Computed values

Formula & Space group & Case & Theory & Volume [Å³ per atom] & experiment \\
\hline
ruthenium boride RuB₄ & Pnnm & at 8 GPa & DFT (PBE) & 8.0 & - \\
calcium lead fluoride Ca₂PbF₆ & P3̄m1 & biaxially strained by +0.5% in the (112̄0) plane & SevenNet-0 (machine-learned potential) & 15.2 & - \\
CoPdNi2 & Pmm2 & -1.2% biaxial strain in the (010) plane & EAM (force field) & 12.0 & - \\
chalcopyrite CuInSe₂ & I4̄2d & -2% strain applied along the [001] axis & DFT (r2SCAN) & 24.5 & unstrained CuInSe2 (I-42d): volume 24.24 Å³/atom (diffraction) \\
strontium copper oxide SrCu₂O₃ & Cmmm & biaxially strained by -3.6% in the (010) plane & DFT (r2SCAN) & 12.6 & - \\
CsCl-type TlI & Pm3̄m & - & DFT (PBE) & 39.4 & volume 36.99 Å³/atom (diffraction) \\
monoclinic Na₂CO₃ & - & - & DFT (r2SCAN) & 11.2 & volume 11.56 Å³/atom (295 K, diffraction) \\
spinel MnFe2O4 & Fd-3m & - & CHGNet 0.3.0 (machine-learned potential) & 11.7 & volume 10.96 Å³/atom (diffraction) \\
molybdenum niobium nitride Mo₄Nb₂N₃ & C2/m & - & MACE-MPA-0 (machine-learned potential) & 12.7 & - \\
2H-WSe₂ & - & at 3 GPa & PET-OMAD-S+D3(BJ) (machine-learned potential) & 18.1 & WSe2 (P63/mmc) at ambient pressure: volume 20.26 Å³/atom (diffraction) \\
ordered Ga₀.₅Al₀.₅As & P3m1 & biaxially strained by +3% in the (0001) plane & DFT (PBEsol) & 24.1 & - \\
gamma-GaSe & R3m & biaxially strained by -1.2% in the (0001) plane & r2SCAN+D3(BJ) & 24.1 & unstrained GaSe (P63/mmc): volume 24.24 Å³/atom (diffraction) \\
iridium platinum germanide IrPtGe₂ & Pmn2₁ & - & DFT (r2SCAN) & 15.9 & - \\
hafnium titanium vanadium oxide HfTi₂VO₈ & P2 & - & DFT (PBE) & 12.2 & - \\
Co₆Zn₂BN & P4/mmm & - & DFT (PBE) & 10.6 & - \\
Si₅C₇ & Cm & biaxially strained by +0.5% in the (010) plane & DFT (PBEsol) & 10.5 & - \\
intermetallic Be₅Zr & P6/mmm & - & DFT (PBE) & 10.4 & - \\
ordered W₀.₅Mo₀.₅S₂ & P6̄m2 & +1.2% strain applied along the [112̄0] axis & GFN1-xTB (tight binding) & 17.4 & - \\
TiBiSc2O6 & R32 & - & MACE-MPA-0 (machine-learned potential) & 12.8 & - \\
ordered Ta₀.₈Nb₀.₂C & R3̄m & -3% strain applied along the [0001] axis & AM05 & 10.8 & - \\
barium platinum gold arsenide Ba₂PtAuAs₂ & P6̄m2 & - & PET-MAD-S 1.6 (machine-learned potential) & 26.7 & - \\
ordered PbHf₀.₅Ti₀.₅O₃ & P4/mmm & - & DFT (r2SCAN) & 13.2 & - \\
PtTeSe & P3m1 & - & optB88-vdW & 24.1 & - \\
Ge₂In₂STe₄ & Cm & at 8 GPa & DFT (r2SCAN) & 24.6 & - \\
Al2SiO5 & Cmcm & - & DFT (PBEsol) & 9.3 & Al2SiO5 (P-1): volume 9.13 Å³/atom (diffraction) \\
intermetallic ErNi₄Ag & F4̄3m & biaxially strained by -0.5% in the (001) plane & DFT (r2SCAN) & 13.6 & - \\
baddeleyite-type TiO₂ & - & - & DFT (PBE) & 10.0 & volume 8.68 Å³/atom (diffraction) \\
TiNiGeSi & Pm & biaxially strained by +0.8% in the (001) plane & DFT (PBE) & 14.7 & - \\
MoSTe & R3m & biaxially strained by +1.2% in the (0001) plane & PBE+D3(BJ) & 20.7 & - \\
InSb₃Se₆ & R3m & - & DFT (LDA) & 25.2 & - \\
Ge₅Si & Imm2 & -2% strain applied along the [100] axis & DFT (PBEsol) & 22.2 & - \\
niobium tungsten molybdenum sulfide NbW₂MoS₈ & P3m1 & - & r2SCAN+D3(BJ) & 18.2 & - \\